When trigonal Cs5 P2 Rb1 [P3m1] is calculated with GGA-PBEsol, the volume is 43 Å³ per atom.
We ran evGW@r2SCAN on triclinic Bi3 Ga3 Se2 Te4 [P-1] and found that its calculated band gap is 0.2 eV.
We ran GGA-PBEsol on tetragonal As1 Ca1 Cs1 [P4/nmm] (remark: without LO-TO splitting) and found that its top optical phonon is 217 cm⁻¹.
We ran GGA-PBEsol on AgCd2GaSe3S [Cm] and found that its mean electron mass is 0.06 electron masses.
When rhombohedral Co1 Fe1 La2 O6 [R-3] is calculated with r²SCAN, the energy of formation is -2.7 eV per atom.
We ran PBEsol on HSE06 bands + spin-orbit coupling on GaAlN2 [R3m] (+1.2% biaxial strain in the (0001) plane) and found that its electron mobility at 300 K (mean over directions) is 1268 cm²/(V s), its electron mobility at 300 K (in the strained plane, on average) is 1328 cm²/(V s), its electron mobility at 300 K (normal to the strained plane) is 1149 cm²/(V s), its hole mobility at 300 K (mean over directions) is 33.45 cm²/(V s), its hole mobility at 300 K (in the strained plane, on average) is 49.26 cm²/(V s) and its hole mobility at 300 K (normal to the strained plane) is 1.846 cm²/(V s). When Al0.5Ga0.5N (alloy, P63mc) is measured, the electron mobility is 33.6 cm²/(V s) (film, doped, 1.4e+18 carriers per cm³, 295 K, Hall mobility, van der Pauw Hall effect). When Al0.5Ga0.5N (alloy, wurtzite, P63mc) is measured, the hole mobility is 2.7 cm²/(V s) (film, 2.2e+17 carriers per cm³, p-type, Mg-doped, on AlN/sapphire template).
We ran MACE-MPA-0 (machine-learned potential) on orthorhombic C5 Ta2 W3 [Amm2] and found that its energy of formation is -0.2 eV per atom.
We ran PET-OMAD-S (machine-learned potential) on AgInSe2 [R-3m] (-0.75% uniaxial strain along [1-100]) and found that its lowest optical phonon at the zone centre (negative if imaginary) is 63.80 cm⁻¹.
When rhombohedral Hg1 Mg1 S2 [R-3m] (at a pressure of 4 GPa) is calculated with vdW-DF-C09, the volume is 22 Å³ per atom.
When trigonal Ga3 In3 S3 Se1 Te2 [P31m] is calculated with r2SCAN+D3(BJ), the mean electron mass is 0.19 electron masses.
We ran DD-r2SCANH+SOC on rhombohedral Ag1 F2 K1 [R-3m] and found that its calculated band gap is 6.4 eV.
We ran GGA-PBEsol on Sr2Y2AgAuSe2Te4 [Amm2] and found that its energy of formation is -1.3 eV per atom.